Calculated properties

HSE06 run on In2Ga3P4As in Cm, neutral In-on-Ga antisite (site 1 of 3), 30-atom cell finished: calculated largest gap near EF = 1.183 eV, calculated HOMO-LUMO energy gap ΔEHL = 1.183 eV
HSE06 run on SnGe2SiSe8 in No. 81, arsenic replacing selenium (next to 1 Ge and 1 Si), 1-in-16 replacement finished: calculated largest gap near EF = 1.565 eV, calculated HOMO-LUMO energy gap ΔEHL = 1.565 eV, net μ_spin per cell = 1 Bohr magnetons, maximum local spin moment = 0.418 Bohr magnetons
r2SCAN+SOC run on Ca3Ga3Si2TaO14 in P321, Se substituting for O (next to 1 Ga and 1 Ta), 1 in 28 finished: calculated largest gap near EF = 3.384 eV, calculated HOMO-LUMO energy gap ΔEHL = 3.384 eV
PBEsol run on NaCa2AgBr6 in No. 146 finished: calculated largest gap near EF = 3.080 eV, calculated HOMO-LUMO energy gap ΔEHL = 3.080 eV
r2SCAN run on Ge3SSeTe in No. 1, neutral vacancy on the germanium sublattice (next to 2 S, 3 Se and 1 Te), 36-atom simulation cell finished: calculated largest gap near EF = 0.569 eV, calculated HOMO-LUMO energy gap ΔEHL = 0.000 eV
SCAN+rVV10 run on Sn2Ge3Te5 in No. 160, gallium replacing germanium (site 1 of 3), Ga doping level: 8.33% finished: calculated largest gap near EF = 0.299 eV, calculated HOMO-LUMO energy gap ΔEHL = 0.000 eV
HSE06 run on monoclinic Rb2KYF6, neutral vacancy on the fluorine sublattice (site 2 of 3), 40-atom simulation cell finished: calculated largest gap near EF = 6.551 eV, calculated HOMO-LUMO energy gap ΔEHL = 1.207 eV, net μ_spin per cell = 1 Bohr magnetons, maximum local spin moment = 0.045 Bohr magnetons
LDA run on 2H-WS2 in P63/mmc, Sn substituting for S, 1 in 16 finished: calculated largest gap near EF = 0.412 eV, calculated HOMO-LUMO energy gap ΔEHL = 0.000 eV [experimental value: undoped WS2 (P63/mmc): band gap 1.4 eV (bulk, indirect)]
PBEsol run on Sr2Zn2Sb2O in No. 194, neutral antisite strontium on the zinc sublattice, 42-atom simulation cell finished: calculated largest gap near EF = 0.463 eV, calculated HOMO-LUMO energy gap ΔEHL = 0.463 eV
HSE06 run on PdGeS3 in No. 12, platinum replacing palladium, Pt doping level: 25% finished: calculated largest gap near EF = 2.191 eV, calculated HOMO-LUMO energy gap ΔEHL = 2.191 eV
HISS run on Ruddlesden-Popper Ba2ZrO4 finished: calculated largest gap near EF = 5.388 eV, calculated HOMO-LUMO energy gap ΔEHL = 5.388 eV
HSE06+D3(BJ) run on diindium pentatelluride(I), tin replacing tellurium (site 1 of 5), Sn doping level: 5% finished: calculated largest gap near EF = 0.852 eV, calculated HOMO-LUMO energy gap ΔEHL = 0.852 eV
DD-r2SCANH run on Sr-åkermanite (distrontium magnesium disilicate), rubidium replacing strontium, 1-in-8 replacement finished: calculated largest gap near EF = 6.314 eV, calculated HOMO-LUMO energy gap ΔEHL = 1.774 eV, net μ_spin per cell = 1 Bohr magnetons, maximum local spin moment = 0.376 Bohr magnetons [experimental value: undoped Sr2MgSi2O7 (P-421m): optical gap 7.0 eV (roughly, between 10 K and room temperature, from the excitation spectra of Eu²⁺)]
HSE06 run on CdIn2SeTe3 in No. 1, neutral vacancy on the indium sublattice (site 1 of 2), 35-atom simulation cell (remark: doubtful) finished: calculated largest gap near EF = 0.757 eV
DD-r2SCANH run on strontium dialuminate in No. 15, indium replacing strontium, 1-in-4 replacement (remark: doubtful) finished: calculated largest gap near EF = 3.028 eV [experimental value: SrAl4O7 (C2/c): optical gap 5.11 eV (powder, doped with 15% Dy3+, combustion synthesis, UV absorption)]
PBEsol+SOC run on pyrite-type platinum dinitride, nickel replacing nitrogen, 1-in-16 replacement finished: calculated largest gap near EF = 0.218 eV, calculated HOMO-LUMO energy gap ΔEHL = 0.070 eV
HSE06 run on In2Al5P2As5 in No. 8, lead replacing indium (next to 4 As), 1-in-6 replacement finished: calculated largest gap near EF = 1.137 eV, calculated HOMO-LUMO energy gap ΔEHL = 0.000 eV
HSE06 run on Ca4N2BrI in R-3m, O substituting for Br, 1 in 4 (remark: doubtful) finished: calculated largest gap near EF = 2.064 eV, net μ_spin per cell = 1 Bohr magnetons, maximum local spin moment = 0.535 Bohr magnetons
DD-PBE0 run on orthorhombic lanthanum yttriate, strontium replacing yttrium, 1-in-8 replacement (remark: doubtful: the k-mesh, or the interpolation on it, may be too coarse) finished: calculated largest gap near EF = 6.032 eV, calculated HOMO-LUMO energy gap ΔEHL = 0.000 eV
HSE06 run on Cd3Zn4Se7 in R3, In substituting for Cd, 1 in 6 finished: calculated largest gap near EF = 1.590 eV, calculated HOMO-LUMO energy gap ΔEHL = 0.000 eV
HSE06 run on GaAl5PAs5 in No. 146, neutral vacancy on the arsenic sublattice (site 2 of 3), 24-atom simulation cell finished: calculated largest gap near EF = 0.743 eV, calculated HOMO-LUMO energy gap ΔEHL = 0.000 eV
r2SCAN run on cobalt metagermanate in No. 15 (remark: doubtful) finished: calculated largest gap near EF = 1.036 eV, calculated HOMO-LUMO energy gap ΔEHL = 1.036 eV
LDA+U run on B1 strontia finished: calculated largest gap near EF = 3.122 eV, calculated HOMO-LUMO energy gap ΔEHL = 3.122 eV [experimental value: band gap 5.9 eV (rock-salt)]
GW (G0W0@r2SCAN) run on CaCl2-type platinum(IV) oxide (remark: doubtful: the step to a band edge, which was taken from another method's bands, may not hold here) finished: calculated largest gap near EF = 1.415 eV, calculated HOMO-LUMO energy gap ΔEHL = 1.415 eV [experimental value: PtO2 (P-3m1): band gap 1.8 eV (nanostructure, quoted from Jin et al.)]